DFT results

Ge2 Pb3 S3 Se2 in R3m | r2SCANh+SOC (remark: doubtful: the cells may differ in a second way, such as a distortion that only some of them made, so their differences needn't come from the stated change) | computed energy gap 0.85 eV
ZnO in F-43m, +3% uniaxial strain along [001] | HSE12s | computed energy gap 2.77 eV; vs experiment: unstrained ZnO (zinc blende, F-43m): band gap 3.27 eV
Cl4 In2 Rb1 Tl1 in P2/m, under biaxial strain of +3.6% in the (010) plane, other dimensions fixed | DFT-r2SCAN | computed energy gap 2.64 eV
Zn2VO4 in C2/m | DFT-HSE06 (remark: doubtful) | computed energy gap 2.87 eV
Ni1 Ru1 Y2 in P4/mmm | DFT-r2SCAN | computed energy gap 0.00 eV
Mo3 S3 Se2 Te1 in Cm, under biaxial strain of +1.5% in the (001) plane | SCAN0 | computed energy gap 1.83 eV
C3 Mo4 Ta1 V1 in P3m1 | DFT-HSE06 | computed energy gap 0.00 eV
B1 Cd1 in R-3m, same cell size and shape as MgB | rev-vdW-DF2 | computed energy gap 0.00 eV
Cl3 Cs1 Pd1 in C2/m | DFT-r2SCAN | computed energy gap 1.77 eV
Mg2 Mn5 S1 Te6 in R3m, same cell size and shape as Mg2Zn5STe6 | DFT-HSE06 | computed energy gap 1.24 eV
barytocalcite BaCaC2O6 | DFT-HSE06 | computed energy gap 6.72 eV
Co1 Pt8 in I4/mmm, under biaxial strain of -0.75% in the (001) plane | DFT-r2SCAN | computed energy gap 0.00 eV
half-Heusler HfPtGe, under biaxial strain of +2.4% in the (111) plane, other dimensions fixed | DFT-HSE06 | computed energy gap 1.28 eV
Al1 As3 Ga1 In1 in P3m1 | PBEsol+D3(BJ) | computed energy gap 0.32 eV
Al5 P1 Sb4 in Imm2 | DFT-HSE06 | computed energy gap 1.40 eV
Ge1 Nb1 Pd1 in P-6m2, same cell size and shape as HfPdGe | SCAN+rVV10 | computed energy gap 0.00 eV
Ir2 Mg1 Mo1 in P4/mmm | DFT (LDA) | computed energy gap 0.00 eV
C4 Ge1 Si3 Zr2 in R3m, under 6 GPa | DFT-r2SCAN | computed energy gap 0.00 eV
Pb2HgSSe2 in P3m1 | WC | computed energy gap 0.52 eV
Co3 Ga2 V1 in Cmmm | DFT-PBEsol | computed energy gap 0.00 eV
Ca6InGaO2 in Fm-3m, at 2 GPa | DFT-HSE06 | computed energy gap 0.00 eV
Ni1 Pt1 in R-3m, under biaxial strain of -0.5% in the (11-20) plane | optB86b-vdW | computed energy gap 0.00 eV; vs experiment: unstrained Pt0.5Ni0.5 (alloy, disordered fcc, Fm-3m): band gap 0 eV (a metal, no gap)
Mg2 S1 Se1 in P-4m2, uniaxial [001] strain of -1.2% | DFT (LDA) | computed energy gap 2.75 eV
β1-trinickel silicide, uniaxial [110] strain of +2% | HSE03 | computed energy gap 0.00 eV; vs experiment: unstrained Ni3Si (Pm-3m): band gap 0 eV (metallic, no gap)
Hg2 S4 Se3 Zn5 in R3m | SOGGA | computed energy gap 0.00 eV
Fe1 Rh10 Ru1 in C2/m | DFT-r2SCAN (remark: not the ground state) | computed energy gap 0.00 eV
Ga3 In1 P3 Sb1 in R3m | DFT-r2SCAN (remark: doubtful: the gap is so narrow that the bands may be crossed or inverted) | computed energy gap 0.02 eV
chalcopyrite CdSiAs2 in I-42d, +4.5% shear strain between [110] and [001] | PBEsol+D3 | computed energy gap 0.60 eV; vs experiment: unstrained CdSiAs2 (I-42d): band gap 1.6 eV
Ag1 F6 Ga1 Sn1 in P3, under biaxial strain of +1.5% in the (0001) plane | RS-DDH | computed energy gap 6.39 eV
Co3 Cs1 K2 Se6 in C2/m | DFT-HSE06 | computed energy gap 1.53 eV
C15 TaCo2 in Fd-3m | DFT-HSE06 | computed energy gap 0.00 eV
In3Te4 in R-3m, +1% biaxial strain in the (0001) plane, other dimensions held | HISS | computed energy gap 0.00 eV